Simulation summary

When CoFeNiPt (space group P2/m) is calculated with DFT (LDA), the magnetic moment is 1.28 μB per atom. As measured, Fe0.25Co0.25Ni0.25Pt0.25 (alloy, Fm-3m) has a saturation moment per atom of 1.464 μB (magnetization isotherm at 50 K).

When InScO3 (space group R-3c) is calculated with DFT-r2SCAN, the cell volume per atom is 12.3 A^3/atom.

When cubic perovskite NbO3Sr is calculated with RPBE (remark: doubtful: it includes the strain energy of another functional's geometry), the ΔEf is -2.74 eV/atom.

We ran PET-OMat-S (machine-learned potential) on LaSbTi2O6 (space group R3) and found that its bulk modulus B is 102 GPa.